Computed values

| Crystal | Symmetry | Case | Theory | Polycrystalline longitudinal sound velocity [km s⁻¹] | vt (polycrystal) [km s⁻¹] | Debye temperature ΘD from the average sound velocity [K] | measured |
|---|---|---|---|---|---|---|---|
| L21 TiCu2In | - | - | PET-OMAD-S (machine-learned potential) | 4.720 | 2.305 | 315.2 | - |
| zinc-blende AlAs | F-43m | +0.75% biaxial strain in the (110) plane | GGA-PBEsol | 5.770 | 3.285 | 381.5 | unstrained AlAs (F-43m): longitudinal speed of sound 5.7 km/s (approximate, derived from GaAs/AlAs superlattice line frequencies with elastic model, along growth axis, Raman folded acoustic phonons); unstrained AlAs (sphalerite, F-43m): Debye temperature 417 K |
| rock-salt LiCl | Fm-3m | - | GGA-PBEsol | 5.571 | 3.321 | 432.5 | longitudinal speed of sound 5.26 km/s (298 K), transverse speed of sound 3.058 km/s (NaCl structure, polycrystal, derived from elastic constants and density, VRH average), Debye temperature 422 K (calorimetric, limit T to 0 K) |
| CoAl5 | P2/m | - | GGA-PBEsol | 7.199 | 4.061 | 553.6 | - |